TM gives W2TaAl in P42/mmc a computed electronic band gap of 0.00 eV. optB86b-vdW predicts that Hf2ZnNi3Al2 in P-4m2 has a computed electronic band gap of 0.00 eV. HSE06 predicts that BaZrN2 in P4/nmm (under 4 GPa pressure) has a computed electronic band gap of 2.02 eV. In experiments on BaZrN2 (P4/nmm) at ambient pressure, the band gap is 1.97 eV (polycrystal, optical absorption edge). revPBE0 gives TlPS3 in Immm a computed electronic band gap of 3.60 eV. HSE06 gives SrNiRuGe2 in I-4m2 a computed electronic band gap of 0.00 eV. AM05 predicts that ZnZrF6 in R-3 (+1.6% uniaxial strain along [0001]) has a computed electronic band gap of 6.37 eV. r²SCAN+rVV10 gives Ta3NbRh4In2 in Amm2 ((010) biaxial strain, ε = +1.6%) a computed electronic band gap of 0.00 eV. M05-2X gives YAlN2 in C2/m a computed electronic band gap of 5.50 eV. HSE12 gives Cu3In in I4/mmm a computed electronic band gap of 0.00 eV. B1WC predicts that HfZrSnSe6 in P312 ((0001) biaxial strain, ε = -0.5%) has a computed electronic band gap of 0.69 eV. HSE06 predicts that Ti2VC3 in P-3m1 has a computed electronic band gap of 0.00 eV. TM predicts that ZnHg4SSeTe3 in Cm has a computed electronic band gap of 0.00 eV. HSEsol predicts that ScHfTi2C4 in P2/m has a computed electronic band gap of 0.00 eV. HSE06 gives Na7LiTe4 in P-43m a computed electronic band gap of 2.99 eV. r²SCAN gives Pt5RuGe2Si in Amm2 a computed electronic band gap of 0.00 eV. LDA predicts that K2PdCl4 in P4/mmm has a computed electronic band gap of 1.36 eV. As measured, K2PdCl4 (P4/mmm) has an optical gap of 1.83 eV (single crystal, 8 K, optical absorption).